Calculated properties

When TaHf5 [P-62m] is calculated with LDA (VWN), the calculated band-gap energy is 0.00 eV.
We ran GW (G0W0@PBE) on rhombohedral Al2AsSb [R3m] (remark: doubtful: the k-mesh, or the interpolation on it, may be too coarse) and found that its calculated band-gap energy is 1.15 eV.
When W3MoS4Se4 [P3m1] (-1% biaxial strain in the (0001) plane) is calculated with PBE+D3(BJ), the effective mass of electrons is 0.52 m_e.
When tetragonal LaFeAl2O6 [P4/mmm] is calculated with GGA-PBEsol (remark: not the ground state), the volume per atom is 10.1 Å³/atom.
When tetragonal MnFe2Ni9 [P4/mmm] (-1.5% isotropic strain within the (110) plane) is calculated with GGA-PBE, the calculated band-gap energy is 0.00 eV.
When MnBr2 [C2/m] (+1.6% biaxial strain in the (001) plane, other dimensions held) is calculated with r2SCAN+rVV10 (remark: doubtful), the hole effective mass m_h* harmonically averaged over directions is 1.395 m_e.
We ran MACE-MPA-0 (machine-learned potential) on rhombohedral In2Ga3N5 [R3m] (remark: without LO-TO splitting) and found that its highest phonon wavenumber at q = 0 (without LO–TO splitting) is 677 cm^-1.
We ran GGA-PBEsol on tetragonal HfZrO4 [I41/a] (+3% isotropic strain within the (001) plane) and found that its lattice constant a is 5.200 angstrom, its c-axis lattice parameter is 10.20 angstrom, its ρ is 8.038 g/cm^3, its average nearest-neighbor distance is 2.085 angstrom, its shortest center-to-vertex distance in the Hf coordination polyhedron is 2.081 angstrom and its maximum distance from Hf to its first-shell neighbors is 2.081 angstrom.
When HfWSi [F-43m] is calculated with GGA-PBE, the density of states within about 0.2 eV of the Fermi energy is 0.984 states/eV per atom and the mean carrier speed at the Fermi energy is 2.033 10⁵ m/s.
We ran rigid-ion Morse (force field) on B-Gd2O3 and found that its volume per atom is 14.8 Å³/atom. When Gd2O3 (Ia-3) is measured, the volume is 15.70 Å³/atom (diffraction).
We ran GGA-PBE on tetragonal Sr2FeO3Cl [P4/nmm] (spin-unpolarized) (remark: doubtful) and found that its density of states within about 0.4 eV of the Fermi energy is 0.605 states/eV per atom.
When monoclinic CdSiO3 [C2/m] is calculated with HSE06@PBE, the calculated band-gap energy is 3.50 eV. Measurements on CdSiO3 (P21/c) find a band gap of 5.1 eV (powder, 10 K, synchrotron UV-VUV luminescence excitation edge).
We ran PET-MAD-S 1.6 (machine-learned potential) on orthorhombic CdPbSSe [Pmm2] and found that its volume per atom is 32.0 Å³/atom.
When rhombohedral Hf2CAs [R-3m] is calculated with DFT-LDA, the density of states within about 0.2 eV of the Fermi energy is 0.358 states/eV per atom and the mean carrier speed at the Fermi energy is 6.028 10⁵ m/s.
We ran EAM (force field) on tetragonal NiAgCu2 [P4/mmm] and found that its polycrystalline shear modulus in the Voigt-Reuss-Hill approximation is 23.34 GPa, its VRH-averaged elastic modulus E is 65.47 GPa, its single-crystal elastic constant C11 is 127.1 GPa, its single-crystal elastic constant C12 is 98.89 GPa, its single-crystal elastic constant C13 is 108.6 GPa and its single-crystal elastic constant C33 is 121.9 GPa.
We ran r²SCAN on monoclinic In4PAs3 [Cm] and found that its volume per atom is 27.8 Å³/atom.
We ran r2SCAN+rVV10 on cubic TaC and found that its enthalpy of formation is -0.76 eV/atom. In the lab, TaC (Fm-3m) shows a formation enthalpy of -142.7 kJ/mol (298.15 K).
We ran GGA-PBE on Ta3AlC2 [P63/mmc] (+2% uniaxial strain along [0001], other dimensions held) and found that its calculated band-gap energy is 0.00 eV.
When monoclinic Se5S [C2] is calculated with PBE+rVV10L, the hole effective mass m_h* harmonically averaged over directions is 0.290 m_e.
We ran GGA-PBE on alpha-Sn [Fd-3m] (pressure: 1 GPa) and found that its volume per atom is 35.6 Å³/atom. As measured, Sn (Fd-3m) at ambient pressure has a volume of 34.19 Å³/atom (diffraction).
We ran GGA-PBE on a free-standing 2D crystal of Sb4SSe2Te3 and found that its average in-plane Young's modulus of the sheet is 61.71 N/m.
We ran HSE on double perovskite Cs2CuBiCl6 [Fm-3m] (at 8 GPa) and found that its calculated band-gap energy is 1.91 eV.
We ran PET-OMat-S (machine-learned potential) on FeBN2 [P-6m2] (remark: doubtful: it includes the strain energy of another functional's geometry) and found that its enthalpy of formation is 0.04 eV/atom.
We ran GGA-PBE on rhombohedral MgZn2O3 [R3] and found that its hole effective mass m_h* harmonically averaged over directions is 0.732 m_e.
We ran GW (G0W0@PBEsol) on Ga2SeS [P63mc] (+2% uniaxial strain along [1-100]) and found that its calculated band-gap energy is 1.90 eV.
When tetragonal Pb2HfTaO6 [P4/mmm] is calculated with WC, the density of states within about 0.2 eV of the Fermi energy is 0.361 states/eV per atom.
When cubic Ca2HgSb [Fm-3m] is calculated with DFT-LDA, the lowest optical-branch frequency at the BZ center (negative for an imaginary mode) is 87.18 cm^-1.
We ran r²SCAN on Fe2Pt3Ni3 [P-4m2] and found that its density of states within about 0.2 eV of the Fermi energy is 0.570 states/eV per atom, its near-E_F spin polarization is -53.07 % and its max. atomic spin moment m_s is 3.356 μ_B.
When orthorhombic MgZnO2 [Pmc21] (shear strain of +3% between the [001] and [100] directions) is calculated with HSE06@PBE, the calculated band-gap energy is 3.83 eV. In experiments on Mg0.5Zn0.5O (alloy), the band gap is 4.5 eV (film, metastable solid solution).
We ran HSEsol on a free-standing 2D crystal of HAlO2 (uniaxial ΔL/L_0 = -1.2% along the in-plane direction orthogonal to a shortest lattice vector) (remark: doubtful: the run may have ended in a false, metastable or unconverged electronic or spin state) and found that its calculated E_g (direct) is 5.784 eV.
We ran Stillinger-Weber (force field) on CdZnSSe [P3m1] (-3.6% uniaxial strain along [0001]) and found that its elastic strain energy is 10.08 meV per atom and its uniaxial tensile stress (negative in compression) is -3.763 GPa.
When rhombohedral BiSb3Se3Te3 [R3m] is calculated with PET-OMat-S+D3(BJ) (machine-learned potential), the enthalpy of formation is -0.21 eV/atom.